First-principles data

Compound & Space group & System & Functional & Result & observed \\
\hline
Au$_2$HPS$_4$ & P1 & - & r2SCAN & lattice parameter along the a axis 6.157 Å; lattice parameter b 6.172 Å; unit-cell parameter c 6.327 Å; ρ$_{calc}$ 4.787 g/cm^3; ⟨d$_{NN}$⟩ 1.944 Å; average distance between Au and its 2 nearest neighbours 2.306 Å & - \\
SrMg$_4$Sc & F$\bar{4}$3m & - & r2SCAN & lattice parameter along the a axis 8.649 Å; ρ$_{calc}$ 2.359 g/cm^3; ⟨d$_{NN}$⟩ 3.215 Å; shortest Sc nearest-neighbour distance 3.583 Å; distance from Sc to its farthest first-shell neighbor 3.745 Å & - \\
PdTl$_2$F$_6$ & Fm$\bar{3}$m & - & r2SCAN & lattice parameter along the a axis 8.545 Å; ρ$_{calc}$ 6.697 g/cm^3; ⟨d$_{NN}$⟩ 2.165 Å & - \\
CsRb2KH4 & P4/mmm & -3% biaxial strain in the (001) plane & HSE06 & lattice parameter along the a axis 5.890 Å; unit-cell parameter c 6.134 Å; ρ$_{calc}$ 2.708 g/cm^3; ⟨d$_{NN}$⟩ 2.945 Å; shortest H nearest-neighbour distance 2.945 Å; distance from H to its farthest first-shell neighbor 3.067 Å & - \\
BaAg$_2$Br$_8$ & I422 & +2% uniaxial strain along [110] & PBEsol & lattice parameter along the a axis 7.678 Å; unit-cell parameter c 11.73 Å; ρ$_{calc}$ 4.768 g/cm^3; ⟨d$_{NN}$⟩ 2.582 Å; shortest Ag nearest-neighbour distance 2.511 Å; distance from Ag to its farthest first-shell neighbor 2.525 Å & - \\
NaCaBN$_2$ & I$\bar{4}$m2 & - & PBEsol & lattice parameter along the a axis 4.447 Å; unit-cell parameter c 8.857 Å; ρ$_{calc}$ 1.932 g/cm^3; ⟨d$_{NN}$⟩ 1.764 Å & - \\
CuAl5 & P4/mmm & - & r2SCAN & lattice parameter along the a axis 2.820 Å; unit-cell parameter c 11.33 Å; ρ$_{calc}$ 3.657 g/cm^3; ⟨d$_{NN}$⟩ 2.697 Å & - \\
CdI2-type SiS$_2$ & - & +2.25% uniaxial strain along [11-20] & r2SCAN+D3(BJ) & lattice parameter along the a axis 3.279 Å; unit-cell parameter c 5.818 Å; ρ$_{calc}$ 2.789 g/cm^3; ⟨d$_{NN}$⟩ 2.284 Å; shortest S nearest-neighbour distance 2.284 Å; distance from S to its farthest first-shell neighbor 2.322 Å & unstrained SiS2 (orthorhombic, Ibam): density = 2.02 g/cm³ \\
B4AlSb3As2 & Imm2 & - & r2SCAN & lattice parameter along the a axis 3.661 Å; lattice parameter b 19.00 Å; unit-cell parameter c 5.200 Å; ρ$_{calc}$ 5.374 g/cm^3; ⟨d$_{NN}$⟩ 2.203 Å; shortest As nearest-neighbour distance 2.094 Å & - \\
Pt$_2$AgGa & P4/mmm & - & r2SCAN & lattice parameter along the a axis 2.892 Å; unit-cell parameter c 7.358 Å; ρ$_{calc}$ 15.31 g/cm^3; ⟨d$_{NN}$⟩ 2.676 Å; average distance between Pt and its 13 nearest neighbours 2.834 Å & - \\
ordered Cd$_{0.75}$Hg$_{0.25}$Te & R3m & +0.75% uniaxial strain along [1-100] & HSE06 & lattice parameter along the a axis 4.664 Å; unit-cell parameter c 45.37 Å; ρ$_{calc}$ 6.141 g/cm^3; ⟨d$_{NN}$⟩ 2.843 Å; shortest Te nearest-neighbour distance 2.842 Å; distance from Te to its farthest first-shell neighbor 2.848 Å & - \\
CoAsO4 & C2/m & at 6 GPa & r2SCAN+D3(BJ) & lattice parameter along the a axis 9.617 Å; lattice parameter b 2.805 Å; unit-cell parameter c 4.808 Å; ρ$_{calc}$ 5.817 g/cm^3; ⟨d$_{NN}$⟩ 1.840 Å; shortest Co nearest-neighbour distance 1.883 Å & - \\
BAl$_2$N$_3$ & Cc & +2% biaxial strain in the (100) plane & r2SCAN & lattice parameter along the a axis 5.009 Å; lattice parameter b 8.985 Å; unit-cell parameter c 5.106 Å; ρ$_{calc}$ 3.257 g/cm^3; ⟨d$_{NN}$⟩ 1.697 Å; shortest N nearest-neighbour distance 1.586 Å & - \\
PtPdSe$_4$ & P2$_1$/c & +4.5% biaxial strain in the (001) plane & r2SCAN+rVV10 & lattice parameter along the a axis 5.993 Å; lattice parameter b 6.140 Å; unit-cell parameter c 7.268 Å; ρ$_{calc}$ 7.670 g/cm^3; ⟨d$_{NN}$⟩ 2.446 Å; shortest Pd nearest-neighbour distance 2.508 Å & - \\
NbCrCo & Imma & at 12 GPa & r2SCAN & lattice parameter along the a axis 4.598 Å; lattice parameter b 4.843 Å; unit-cell parameter c 6.717 Å; ρ$_{calc}$ 9.053 g/cm^3; ⟨d$_{NN}$⟩ 2.464 Å; shortest Cr nearest-neighbour distance 2.299 Å & - \\
Al$_4$CO$_4$ & Cmc2$_1$ & +0.75% uniaxial strain along [001] & HSE06 & lattice parameter along the a axis 5.724 Å; lattice parameter b 8.529 Å; unit-cell parameter c 9.165 Å; ρ$_{calc}$ 2.731 g/cm^3; ⟨d$_{NN}$⟩ 1.800 Å; shortest C nearest-neighbour distance 1.902 Å & Al4CO4 (Cmc21): a = 5.76, b = 8.537, c = 9.121 Å (diffraction, on the paper's own axes) \\
PtGe$_2$ & Pnnm & -2% biaxial strain in the (001) plane & r2SCAN & lattice parameter along the a axis 5.649 Å; lattice parameter b 6.107 Å; unit-cell parameter c 3.081 Å; ρ$_{calc}$ 10.64 g/cm^3; ⟨d$_{NN}$⟩ 2.488 Å; shortest Ge nearest-neighbour distance 2.484 Å & PtGe2 (Pnnm): a = 5.779, b = 6.197, c = 2.914 Å (diffraction, on the paper's own axes) \\
NaAlAsH & P6$_3$mc & at 12 GPa & r2SCAN & lattice parameter along the a axis 3.825 Å; unit-cell parameter c 9.461 Å; ρ$_{calc}$ 3.488 g/cm^3; ⟨d$_{NN}$⟩ 1.963 Å; shortest Al nearest-neighbour distance 1.610 Å; distance from Al to its farthest first-shell neighbor 1.610 Å & - \\
Cu$_3$TaS$_2$Te$_2$ & Cmm2 & +1.5% uniaxial strain along [010] & r2SCAN & lattice parameter along the a axis 7.953 Å; lattice parameter b 8.422 Å; unit-cell parameter c 5.677 Å; ρ$_{calc}$ 6.033 g/cm^3; ⟨d$_{NN}$⟩ 2.396 Å; shortest S nearest-neighbour distance 2.305 Å & - \\
ZnSnP$_2$ & P$\bar{4}$m2 & +0.8% biaxial strain in the (001) plane & r2SCAN & lattice parameter along the a axis 4.034 Å; unit-cell parameter c 5.587 Å; ρ$_{calc}$ 4.493 g/cm^3; ⟨d$_{NN}$⟩ 2.419 Å; shortest Sn nearest-neighbour distance 2.530 Å; distance from Sn to its farthest first-shell neighbor 2.530 Å & unstrained ZnSnP2 (chalcopyrite, I-42d): density = 4.52 g/cm³ (298 K, X-ray) \\
Zr2N2O & I4/mmm & - & r2SCAN & lattice parameter along the a axis 4.013 Å; unit-cell parameter c 11.05 Å; ρ$_{calc}$ 4.226 g/cm^3; ⟨d$_{NN}$⟩ 2.042 Å & - \\
Zn2PBr & I-42d & -0.5% uniaxial strain along [001] & r2SCAN & lattice parameter along the a axis 5.719 Å; unit-cell parameter c 11.45 Å; ρ$_{calc}$ 4.285 g/cm^3; ⟨d$_{NN}$⟩ 2.386 Å; shortest P nearest-neighbour distance 2.273 Å; distance from P to its farthest first-shell neighbor 2.273 Å & - \\
MgCd$_5$Te$_6$ & R3 & - & r2SCAN & lattice parameter along the a axis 8.004 Å; unit-cell parameter c 22.73 Å; ρ$_{calc}$ 5.341 g/cm^3; ⟨d$_{NN}$⟩ 2.823 Å & - \\
Ge$_3$Si$_{11}$ & R3m & +2.4% uniaxial strain along [1-100] & HSE06 & lattice parameter along the a axis 3.945 Å; unit-cell parameter c 66.27 Å; ρ$_{calc}$ 2.983 g/cm^3; ⟨d$_{NN}$⟩ 2.368 Å; shortest Ge nearest-neighbour distance 2.394 Å; distance from Ge to its farthest first-shell neighbor 2.414 Å & - \\
Ba$_3$Sr$_3$As$_2$PBr$_3$ & Cm & +2.4% biaxial strain in the (010) plane & r2SCAN & lattice parameter along the a axis 8.222 Å; lattice parameter b 13.71 Å; unit-cell parameter c 8.302 Å; ρ$_{calc}$ 4.118 g/cm^3; ⟨d$_{NN}$⟩ 3.182 Å; shortest Ba nearest-neighbour distance 3.166 Å & - \\
HfZrGe$_2$As$_2$ & P4mm & - & PBEsol & lattice parameter along the a axis 3.644 Å; unit-cell parameter c 8.227 Å; ρ$_{calc}$ 8.587 g/cm^3; ⟨d$_{NN}$⟩ 2.686 Å & - \\
In$_2$Te$_5$ & I4/m & -4.5% biaxial strain in the (001) plane & r2SCAN & lattice parameter along the a axis 7.883 Å; unit-cell parameter c 7.529 Å; ρ$_{calc}$ 6.159 g/cm^3; ⟨d$_{NN}$⟩ 2.855 Å; shortest In nearest-neighbour distance 2.828 Å; distance from In to its farthest first-shell neighbor 2.828 Å & - \\
EuNi$_2$Si$_2$ & I4/mmm & - & PBEsol & lattice parameter along the a axis 3.968 Å; unit-cell parameter c 9.603 Å; ρ$_{calc}$ 7.148 g/cm^3; ⟨d$_{NN}$⟩ 2.449 Å & - \\
InGa$_5$Sb$_6$ & R3 & +2% biaxial strain in the (0001) plane & r2SCAN & lattice parameter along the a axis 7.721 Å; unit-cell parameter c 21.48 Å; ρ$_{calc}$ 5.364 g/cm^3; ⟨d$_{NN}$⟩ 2.692 Å; shortest In nearest-neighbour distance 2.814 Å; distance from In to its farthest first-shell neighbor 2.837 Å & - \\
BaAlP2O8 & P-3m1 & - & r2SCAN & lattice parameter along the a axis 5.069 Å; unit-cell parameter c 7.290 Å; ρ$_{calc}$ 3.627 g/cm^3; ⟨d$_{NN}$⟩ 1.671 Å & - \\
Y$_2$Sc$_2$AlN$_5$ & R3m & - & HSE06 & lattice parameter along the a axis 3.240 Å; unit-cell parameter c 39.43 Å; ρ$_{calc}$ 5.070 g/cm^3; ⟨d$_{NN}$⟩ 2.267 Å; shortest Sc nearest-neighbour distance 2.258 Å; distance from Sc to its farthest first-shell neighbor 2.275 Å & - \\
LuVO$_4$ & P2/c & - & PBEsol & lattice parameter along the a axis 4.852 Å; lattice parameter b 5.273 Å; unit-cell parameter c 5.102 Å; ρ$_{calc}$ 7.431 g/cm^3; ⟨d$_{NN}$⟩ 1.844 Å; cell angle beta (conventional cell) 96.95 ° & LuVO4 (zircon type, I41/amd): density = 6.23 g/cm³ \\